Calculated properties

DFT (PBEsol) run on Pt3Zn3Sn2 [Pmm2], -1% uniaxial strain along [100] finished: volume = 16 Å³/atom
DFT (PBE) run on KAu2Br3 [Cmcm] finished: volume = 42 Å³/atom
DFT (PBEsol) run on tetragonal BaFe2As2, -1.2% biaxial strain in the (001) plane finished: volume = 19 Å³/atom; vs expt.: unstrained BaFe2As2 (I4/mmm): volume = 20.43 Å³/atom (293 K, diffraction)
PET-OMat-S (machine-learned potential) run on NbAl2 [I4/mmm] finished: volume = 17 Å³/atom
DFT (PBEsol) run on Si5C4Ge [Cm], +2.4% biaxial strain in the (001) plane finished: volume = 12 Å³/atom
SevenNet-l3i5 (machine-learned potential) run on C54 TiSi2 [Fddd] finished: volume = 14 Å³/atom; vs expt.: volume = 14.14 Å³/atom (diffraction)
PET-MAD-S 1.6+D3(BJ) (machine-learned potential) run on triclinic H2SeO3 [P1], at 4 GPa finished: volume = 9 Å³/atom
DFT (PBEsol) run on dolomite-type BaB2TiO6 [R-3], +2% uniaxial strain along [0001] finished: volume = 12 Å³/atom; vs expt.: unstrained BaB2TiO6 (R-3): volume = 11.92 Å³/atom (diffraction)